## La6FeGa2 (No. 189)
r2SCAN + spin-orbit coupling results
magnetic anisotropy constant: -0.033 MJ/m³
magnetic anisotropy energy: -0.054 meV per magnetic atom

## Sr3Cr2O6 (No. 139)
DFT-r2SCAN results
mean spins with what they induce (Cr): 2.99 μB

## Cu3TiSe4 (No. 215)
DFT-r2SCAN results
field gradient's asymmetry (Se): 0.00

## ordered AgGaTe1.5S0.5 (No. 5)
r2SCAN+rVV10 results
hole mass (at 30° from the normal to the ab plane): 0.23 m_e
hole mass (along b): 0.62 m_e
hole mass (at 30° from a): 1.2 m_e

## GaAlO3 (No. 33)
DFT-r2SCAN results
mean Bader basin volume (Ga): 7.5 Å³
mean Bader basin volume (Al): 3.3 Å³
mean Bader basin volume (O): 12.3 Å³

## RhPdB (No. 43)
DFT-r2SCAN results
colour CIELAB (L*): 76
colour CIELAB (a*): -1
colour CIELAB (b*): 2
colour CIELAB (C*): 2

## BaCaZnO3 (Cmcm)
DFT-r2SCAN results
electron density of states mass: 0.42 m_e
effective density of conduction states at 300 K: 6.9e+18 per cm³
distance to the next conduction band: 0.74 eV
hole mass: 2.5 m_e
hole density of states mass: 3.0 m_e
effective density of valence states at 300 K: 1.3e+20 per cm³

## Mn2AuS4 (Fd-3m)
DFT-r2SCAN results
sizes of spin moments (with spin-orbit coupling, Mn): 3.59 μB
net spin moment (with spin-orbit coupling): 7.00 μB per formula unit

## cerium tetrabromide (CeBr4) (No. 12)
r2SCAN+rVV10 shifted to the HSE06 gap results
refractive index at long wavelengths: 2.25
electronic permittivity: 5.06
refractive index at 589 nm: 3.13
birefringence at long wavelengths: 0.151
birefringence at 589 nm: 0.769
onset of direct absorption at 1 per μm: 2.09 eV

## ordered Mg0.2Hg0.8S (No. 119)
r2SCAN+rVV10 results
mean electron effective mass: 0.08 electron masses

## NaCa2Al4(CO3)4(OH)8Cl (No. 129)
r2SCAN+rVV10 results
distance to the next valence band: 0.00 eV

## Sc6BiAs2Te3 (No. 12)
DFT-r2SCAN results
theoretical band gap with spin-orbit coupling: 0.00 eV

## Na2NpVO6 (No. 12)
DFT-r2SCAN results
volume: 12.0 Å³ per atom

## HfIrPtCu (Pmmm)
DFT-r2SCAN results
interband ε2 (0.5 eV): 9.5
interband ε2 (0.75 eV): 14
interband ε2 (1 eV): 16
interband ε2 (1.25 eV): 18
interband ε2 (1.5 eV): 27
interband ε2 (2 eV): 35

## Cs4Th3PuS8 (R-3m)
r2SCAN+rVV10 results
electrons per atom (filled shells, Pu 5f): 5.6
band centre from the Fermi level (filled shells, Pu 5f): -0.76 eV
electrons per atom (filled shells, S 3p): 4.7
band centre from the Fermi level (filled shells, S 3p): -4.26 eV

## Sr2ZnBi2 (Ibam)
r2SCAN+rVV10 results
plasma frequency: 0.28 eV
rms Fermi velocity: 2.07 ×10⁵ m/s
lowest plasma frequency: 0.24 eV
highest plasma frequency: 0.32 eV

## EuSc3(BO3)4 (No. 15)
DFT-r2SCAN results
remark: elastically unstable
elastic constant (C11): 168 GPa
elastic constant (C12): 135 GPa
elastic constant (C13): 117 GPa
elastic constant (C22): 326 GPa
elastic constant (C23): 98.6 GPa
elastic constant (C33): 230 GPa

## Sr4Fe4O11 (No. 58)
r2SCAN+U results
field gradient Vzz (Sr): 2.94 ×10²¹ V/m²
field gradient's asymmetry (Sr): 0.59
quadrupole coupling size (Sr): 21.7 MHz
highest NQR line (Sr): 3.51 MHz

## BaMgRhZn2 (No. 123)
DFT-r2SCAN results
reflectance (450 nm): 35 %
reflectance (550 nm): 39 %
reflectance (633 nm): 37 %
reflectance (650 nm): 36 %

## CsGdZnS3 (No. 63)
DFT-HSE06 results
theoretical least direct gap: 3.69 eV
expt.: band gap 3.7 eV

## Na2TlNp3Te6 (No. 12), 237Np Mössbauer spectrum
r2SCAN+rVV10 results
mean isomer shift against NpAl2: 24 mm/s

## CaLaN (No. 156)
r2SCAN+rVV10 results
colour CIELAB (L*): 58
colour CIELAB (a*): 9
colour CIELAB (b*): 19
colour CIELAB (C*): 22

## Ru2ZrSn (No. 225)
DFT-r2SCAN results
volume: 16.6 Å³ per atom

## Rb2LiYSb2 (No. 72)
r2SCAN+rVV10 results
mean electron effective mass: 1.40 electron masses

## LaSc2In3 (No. 123)
DFT-r2SCAN results
mean Bader charge (La): 1.10 e
mean Bader charge (Sc): 1.35 e
mean Bader charge (In): -1.27 e

## C18H22N8O2S2 (No. 2)
r2SCAN+rVV10 results
nearest neighbours (C–H): 1.08 Å
nearest neighbours (C–O): 1.22 Å
nearest neighbours (C–N): 1.31 Å
nearest neighbours (C–C): 1.40 Å
nearest neighbours (C–S): 1.75 Å

## LiNbWO6 (P-421m)
r2SCAN shifted to the HSE06 gap results
onset of direct absorption at 1 per μm: 4.34 eV
theoretical onset above band gap: 0.44 eV
onset of direct absorption at 10 per μm: 4.64 eV
direct absorption at 589 nm: 0.00 per μm
efficiency of an ideal solar cell 0.5 μm thick by direct absorption: 0.0 %

## Hf2NbMn9 (No. 166)
DFT-r2SCAN results
states at the Fermi level: 0.72 per eV per atom

## Ba4CrNb3O12 (No. 229)
r2SCAN+U results
permittivity at 633 nm (ε1): 2.9
permittivity at 633 nm (ε2): 0.27

## CaIrSn (No. 189)
DFT-r2SCAN results
nearest neighbours (Ir–Sn): 2.74 Å
nearest neighbours (Ca–Ir): 2.97 Å

## CsMnP4O12 (No. 4)
DFT-HSE06 results
sizes of the largest moments within atomic spheres (Mn): 3.35 μB

## Cs3Nb2OCl10 (No. 139)
r2SCAN+rVV10 results
quadrupole coupling size (O): 0.183 MHz
highest NQR line (O): 0.053 MHz